DFT results

Formula; Symmetry; Case; measured; Theory; Result
MoSTe; R3m; -; -; PBE+D3(BJ); "mass per unit volume 7.027 g/cm³; nearest-neighbor distance averaged over all atoms 2.515 angstrom; cell parameter a 3.324 angstrom; cell length c 18.94 angstrom; average Mo-site bond length (3 nearest neighbors) 2.416 angstrom"
TiPtSi; Pnma; -; a = 6.336, b = 3.802, c = 7.337 Å (powder XRD, on the paper's own axes); PBEsol; "mass per unit volume 10.34 g/cm³; nearest-neighbor distance averaged over all atoms 2.461 angstrom; cell parameter a 6.298 angstrom; b 3.777 angstrom; cell length c 7.323 angstrom; average Pt-site bond length (4 nearest neighbors) 2.429 angstrom"
ordered Sc2Se1.5Te1.5; C2; -; -; PBEsol; "mass per unit volume 5.253 g/cm³; nearest-neighbor distance averaged over all atoms 2.719 angstrom; cell parameter a 11.52 angstrom; b 6.762 angstrom; cell length c 6.953 angstrom; angle between the a and c axes of the conventional cell 111.0 deg"
Ni2MnIn; P4/mmm; -; -; PBE; "mass per unit volume 8.515 g/cm³; nearest-neighbor distance averaged over all atoms 2.587 angstrom"
K3Cl2Br; P3m1; -; -; PBE; "mass per unit volume 2.192 g/cm³; nearest-neighbor distance averaged over all atoms 3.221 angstrom"
gamma-Ge3N4; -; +2% strain applied along the [110] axis; unstrained Ge3N4 (γ, spinel, Fd-3m): density = 6.57 g/cm³; PBE; "mass per unit volume 6.242 g/cm³; nearest-neighbor distance averaged over all atoms 1.951 angstrom; shortest bond length from Ge to its first coordination sphere 1.922 angstrom; d_max from Ge to its first coordination shell 2.030 angstrom; mean transverse strain ε_trans -0.382 %"
TeSe5; P1; -; -; PBE+D3(BJ); "mass per unit volume 5.672 g/cm³; nearest-neighbor distance averaged over all atoms 2.489 angstrom"
rock-salt ZrC; Fm-3m; -; density = 6.51 g/cm³ (cubic, NaCl-type, X-ray density), a = 4.7 Å; PBE; "mass per unit volume 6.553 g/cm³; nearest-neighbor distance averaged over all atoms 2.356 angstrom; cell parameter a 4.712 angstrom; average Zr-site bond length (6 nearest neighbors) 2.356 angstrom"